{"compound": "Ti2TaVSi4", "space_group": "Pmm2", "system": "neutral Ta-on-V antisite, 32-atom cell, from the pure elements", "method": "GGA-PBE", "E_form [eV]": 0.05}
{"compound": "tetragonal PbTiO3", "space_group": "P4mm, #99", "method": "HSE", "computed widest DOS gap near the Fermi level E_F [eV]": 2.955, "computed highest occupied to lowest unoccupied eigenvalue gap [eV]": 2.955}
{"compound": "CdSiNSb", "space_group": "P3m1, #156", "system": "(11-20)-oriented surface, 9.8 Å slab", "method": "r²SCAN", "EA [eV]": 3.92}
{"compound": "ε-Fe3N", "lab value": "ordered moment = 2.2 μB (powder, for Fe, 4.2 K, time-of-flight neutron diffraction)", "method": "GGA-PBEsol", "density of states N(E) averaged over approximately E_F ± 0.4 eV [states/eV per atom]": 0.918, "degree of spin polarisation around E_F [%]": -36.18, "maximum atom-resolved spin moment [μB]": 1.949}
{"compound": "TaW2", "space_group": "Fmmm, #69", "system": "(001)-oriented surface, 6.7 Å slab", "method": "GGA-PBE", "density of states N(E) averaged over approximately E_F ± 0.2 eV [states/eV per atom]": 0.923}
{"compound": "alpha-quartz SiO2", "space_group": "P3221, #154", "lab value": "band gap = 9.0 eV (quartz, approximate)", "method": "r²SCAN", "computed band gap [eV]": 6.59}
{"compound": "wurtzite ZnO", "lab value": "band gap = 3.2 eV (bulk)", "method": "PBE+D3(BJ)", "computed smallest valence-to-conduction band gap at the same k-point [eV]": 0.727}
{"compound": "Pt4Pd", "space_group": "C2/m, #12", "method": "PW91", "density of states N(E) averaged over approximately E_F ± 0.2 eV [states/eV per atom]": 1.824}
{"compound": "Zn3CdTe4", "space_group": "P63mc, #186", "method": "MACE-MPA-0 (machine-learned potential)", "volume per atom [A^3/atom]": 31.5}
{"compound": "SnPb2S3", "space_group": "I4/mmm, #139", "system": "(110)-oriented surface, 8.9 Å slab", "method": "SevenNet-l3i5 (machine-learned potential)", "surface formation energy [J/m^2]": 0.22}
{"compound": "AlSb2BiTe5", "space_group": "P3m1, #156", "system": "neutral Sb-on-Te antisite (site 4 of 5), 36-atom host supercell", "method": "LDA", "remark": "doubtful: the average over energy may be far from the value at the Fermi level itself, and can even change the other way", "density of states N(E) averaged over approximately E_F ± 0.4 eV [states/eV per atom]": 0.298}
{"compound": "PdNiAg2", "space_group": "Pmmm, #47", "system": "(110)-oriented surface, 9.1 Å slab", "method": "GGA-PBE", "avg. NN distance r_NN [Å]": 2.644, "extent of the slab's atomic coordinates along the surface normal [Å]": 7.000, "minimum distance between any two atoms [Å]": 2.456}
{"compound": "Ga2AlP2As", "space_group": "P3m1, #156", "system": "neutral P-on-Al antisite, 24-atom host supercell", "method": "r²SCAN", "average outward displacement of the defect's nearest neighbors [Å]": 0.024, "maximum host-atom displacement [Å]": 0.062}
{"compound": "B3Al3P5As", "space_group": "Pmm2", "system": "neutral As interstitial, 24-atom cell, from the pure elements", "method": "r²SCAN", "remark": "doubtful: it includes the strain energy of another functional's geometry", "E_form [eV]": 3.70}
{"compound": "TiMoCN", "space_group": "P3m1, #156", "method": "HSE", "maximum atom-resolved spin moment [μB]": 0.776}
{"compound": "rammelsbergite (NiAs2)", "space_group": "Pnnm", "method": "r²SCAN", "density of states N(E) averaged over approximately E_F ± 0.2 eV [states/eV per atom]": 0.373}
{"compound": "SrMn2As2", "space_group": "P-3m1, #164", "lab value": "SrMn2As2 (trigonal CaAl2Si2-type, P-3m1): ordered moment = 3.6 μB (for Mn, neutron diffraction)", "method": "GGA-PBEsol", "remark": "not the ground state", "density of states N(E) averaged over approximately E_F ± 0.4 eV [states/eV per atom]": 0.788, "degree of spin polarisation around E_F [%]": -7.78, "maximum atom-resolved spin moment [μB]": 2.388}
{"compound": "orthorhombic PtSi", "space_group": "Pnma, #62", "system": "(001)-oriented surface, 12.0 Å slab", "lab value": "PtSi (Pnma): work function = 5.4 eV (approximate mid-value of reported values)", "method": "GGA-PBEsol", "WF [eV]": 4.78}
{"compound": "NbWCo4", "space_group": "F-43m, #216", "system": "Fe atom occupying a W lattice site, 1 out of 4", "method": "GGA-PBEsol", "density of states N(E) averaged over approximately E_F ± 0.4 eV [states/eV per atom]": 1.508, "degree of spin polarisation around E_F [%]": -18.07, "maximum atom-resolved spin moment [μB]": 2.458}
{"compound": "HfZr2CN2", "space_group": "P-3m1, #164", "method": "PET-OMat-S (machine-learned potential)", "ΔH_f [eV per atom]": -1.57}
{"compound": "SnPtTe4", "space_group": "P2/m, #10", "system": "Ga atom occupying a Sn lattice site, 1 out of 4", "method": "optB88-vdW", "density of states N(E) averaged over approximately E_F ± 0.4 eV [states/eV per atom]": 0.369}
{"compound": "SnPtSe4", "space_group": "C2/m, #12", "system": "atomically thin sheet, 1-layer slab", "method": "rev-vdW-DF2", "electron band mass [m₀]": 0.44}
{"compound": "Pb5S4Se", "space_group": "R-3m, #166", "system": "(11-20)-oriented surface, 4.2 Å slab", "method": "GGA-PBE", "remark": "doubtful: it includes the strain energy of another functional's geometry", "surface formation energy [J/m^2]": 0.22}
{"compound": "TiCuAl4", "space_group": "P4/nmm, #129", "method": "PET-OMAD-S (machine-learned potential)", "B_0 [GPa]": 87}
{"compound": "GaAl2P3", "space_group": "P3m1, #156", "system": "(11-20)-oriented surface, 7.7 Å slab", "method": "HSE06@PBE", "computed band gap [eV]": 2.04}
{"compound": "Ga4Al3As7", "space_group": "P1, #1", "system": "Te atom occupying an As lattice site (site 6 of 7), 1 out of 14", "method": "PET-OMat-S (machine-learned potential)", "ΔE_sub [eV]": 0.50}
{"compound": "zincblende ZnS", "space_group": "F-43m, #216", "system": "(110)-oriented surface, 5.7 Å slab", "method": "GGA-PBEsol", "surface formation energy [J/m^2]": 0.56}
{"compound": "HfZr2SnS8", "space_group": "Cm, #8", "method": "r²SCAN+D3(BJ)", "harmonic average of the effective mass of holes over crystal directions [m₀]": 0.869}
{"compound": "InGaAs2", "space_group": "P3m1, #156", "system": "neutral In-on-As antisite (next to 3 Ga and 1 In), 36-atom supercell, elemental reference states", "method": "PBE+D4", "remark": "doubtful: it includes the strain energy of another functional's geometry", "E_form [eV]": 2.05}
{"compound": "Mo2S3Se", "space_group": "P3m1", "system": "F substituting for S (site 2 of 3), 1 in 12", "method": "PBE+D3(BJ)", "lattice constant a [Å]": 3.170, "c-axis length [Å]": 12.20, "average of the 3 shortest interatomic distances from the doping site [Å]": 2.290, "per-atom volume change ΔV/V_0 [%]": -0.924}
{"compound": "Ti2CO", "space_group": "R-3m", "method": "GGA-PBEsol", "ΔH_f [eV per atom]": -1.87}
{"compound": "PdAl", "system": "thin film exposing the (110) face, about 9 Å thick, with magnesium in place of the outermost aluminum", "method": "GGA-PBEsol", "density of states N(E) averaged over approximately E_F ± 0.2 eV [states/eV per atom]": 0.336}